Computed values

SnCdSe2 (#156), with the lattice vectors of PbCdSe2
functional: B1WC
computed smallest direct gap: 1.601 eV

Cd2OSe (I-42d), at 4 GPa
functional: r2SCAN
computed smallest direct gap: 0.353 eV

SnClI (#62), ε_[010] = +0.5%, uniaxial
functional: rev-vdW-DF2
computed smallest direct gap: 2.394 eV

AgAuZnSiS4 (I-4)
functional: GLLB-SC
computed smallest direct gap: 1.938 eV

SeOI2 (P21/m), on the lattice of SOI2
functional: HSE06+D3(BJ)
computed smallest direct gap: 1.822 eV

BaLaO6I (#149)
functional: LC-ωPBE
computed smallest direct gap: 9.219 eV

double perovskite tricalcium tungstate, pressure: 3 GPa
functional: HSE06
computed smallest direct gap: 4.968 eV

C6H16O14 (#2), (001) in-plane biaxial strain of -1%
functional: LDA
computed smallest direct gap: 5.801 eV

S (P21/c), -2.4% uniaxial strain along [001]
functional: r²SCAN+D3(BJ)
computed smallest direct gap: 2.491 eV

36H-carborundum, biaxially strained by +1% in the (0001) plane, cell otherwise fixed
functional: HSE06
computed smallest direct gap: 3.927 eV
measured: unstrained SiC (cubic, F-43m): smallest direct gap = 6.0 eV (300 K)

SnZnSe2 (#156)
functional: B1WC
computed smallest direct gap: 0.954 eV

K2CdSiTe4 (I-42m), +2% biaxial strain in the (110) plane
functional: MS1
computed smallest direct gap: 1.664 eV

C10H8N2Se2 (#14)
functional: DD-r²SCANH
computed smallest direct gap: 4.420 eV

LaInHgS3 (#63), +1% [100] uniaxial strain, lateral dimensions fixed
functional: PBEsol
computed smallest direct gap: 0.873 eV

LaAuO3 (Ama2), on the lattice of LaCuO3
functional: HSE06
computed smallest direct gap: 3.673 eV

C10H9NO2 (#4), pressure: 1 GPa
functional: HISS
computed smallest direct gap: 4.448 eV

K2CdTiO4 (#82), shear strain of +1.12% between the [001] and [110] directions
functional: GW (G₀W₀@r²SCAN)
computed smallest direct gap: 5.102 eV

C4H16Cl6N2Pt (#71)
functional: WC
computed smallest direct gap: 2.226 eV

TaVP2O10 (P4mm)
functional: optB88-vdW
computed smallest direct gap: 1.799 eV

Sn3S4Se2, ultrathin sheet, biaxial in-plane strain ε = +0.75%
functional: HSE06@PBE
computed smallest direct gap: 1.757 eV

BaLuO6I (#149)
functional: r2SCAN
computed smallest direct gap: 2.972 eV

K2Ti2O5 (potassium dititanate) (#12)
functional: SCAN+rVV10
computed smallest direct gap: 3.797 eV

MgCd2Zn3Te6 (Cm)
functional: GW (G₀W₀@r²SCAN)
computed smallest direct gap: 2.080 eV

SrSn2Se3 (#71), ε_[010] = -1.2%, uniaxial
functional: HSE06
computed smallest direct gap: 1.095 eV
energy relative to the unstrained cell: 1.357 meV/atom
uniaxial stress, positive in tension: -1.554 GPa

La2STeH2 (P-3m1), +1% uniaxial strain along [1-100]
functional: HSE06
computed smallest direct gap: 2.502 eV
hole mass (harmonic mean over directions): 0.665 m_e
energy relative to the unstrained cell: 0.724 meV/atom
uniaxial stress, positive in tension: 1.211 GPa

BaPbHgO2Br2 (#8)
functional: evGW@r²SCAN
computed smallest direct gap: 4.684 eV

AgCdAlTe3 (#8)
functional: GW (G₀W₀@HSE06)
computed smallest direct gap: 1.622 eV

chalcopyrite zinc germanium diarsenide, (100) in-plane biaxial strain of +1%
functional: PBEsol
remark: doubtful: the gap is so narrow that the bands may be crossed or inverted
computed smallest direct gap: 0.080 eV
measured: unstrained ZnGeAs2 (I-42d): band gap = 1.15 eV

C6H6BrN (P21/m), at 1.5 GPa
functional: RS-DDH
computed smallest direct gap: 6.030 eV

Sc3InAl2N6 (#38), ε_[010] = -2.4%, uniaxial
functional: r2SCAN
computed smallest direct gap: 1.161 eV

Ge2Si3 (#74), (010) in-plane biaxial strain of -1%
functional: LAK
computed smallest direct gap: 0.793 eV

Pb3O4 (lead tetroxide) (#55), (001) in-plane biaxial strain of +1%
functional: PBEsol
computed smallest direct gap: 1.577 eV